* CePt2Si2 (space group P4/nmm), (100) surface, 4.2 Å film: SevenNet-l3i5 (machine-learned potential) surface energy 1.24 J/m²
* InB2N3 (space group R-3c), sheet, 2 layers: HSE06@PBE theoretical band gap 3.63 eV
* KSi3P3 (space group Pnma, no. 62): PET-OMAD-S (machine-learned potential) energy of formation -0.27 eV per atom
* Bi2Sb2S3Te3, Sn_{Bi} defect in a sheet, on 1 of 4 sublattice sites: r²SCAN (remark: doubtful: the moment doesn't fit the electron count, so bands are partly filled on this k-mesh) net spin moment of the cell 0.778 μB, largest spin moment on one atom 0.132 μB
* ZrTiGe2Si2 (space group C2, no. 5): rSCAN (remark: doubtful: it includes the strain energy of another functional's geometry) energy of formation -0.46 eV per atom
* HfCd, film with its surfaces parallel to the (110) planes, t_film ≈ 9 Å, surface ∥ parent {100}_cubic, outermost Cd → Tl: GGA-PBEsol density of states within about 0.2 eV of the Fermi level 0.919 states/eV per atom
* BaCaCu4O4 (space group I-4m2, no. 119): PBE+U mean electron mass 0.66 electron masses
* CoNiSi4 (space group Imma): LDA density of states within about 0.4 eV of the Fermi level 0.210 states/eV per atom
* Si7C (space group P-43m, no. 215), neutral Vac_{Si} defect (next to 4 Si), supercell of 32 atoms, under silicon-rich conditions: GGA-PBE defect formation energy 2.01 eV
* Zn2SeS (space group P-4m2, no. 115): LDA (VWN) theoretical band gap 1.44 eV
* In2TeSe (space group P63mc, no. 186), nanosheet, number of layers: 2: PBEsol+D3 (remark: doubtful) ionization potential 4.96 eV
* HfNbGa4 (space group Pmmm, no. 47), Ta_{Nb} defect, on 1 of 6 sublattice sites: GGA-PBE density of states within about 0.4 eV of the Fermi level 0.463 states/eV per atom
* Si3Ge3N8 (space group Pm): GGA-PBEsol volume 11.4 Å³ per atom
* C14 ScMn2 (space group P63/mmc), (10-10) surface, 12.6 Å film: PET-OMat-S (machine-learned potential) surface energy 1.76 J/m²
* Ga5AlP2As4 (space group Pm, no. 6), Ge_{As} defect (site 2 of 4), 12.5% Ge doping: GGA-PBEsol (remark: doubtful) net spin moment of the cell 0.233 μB, largest spin moment on one atom 0.038 μB
* KInTe2 (space group I4/mcm, no. 140): PBE+D3(BJ) volume 33.5 Å³ per atom [expt.: volume 33.78 Å³/atom (296 K, diffraction)]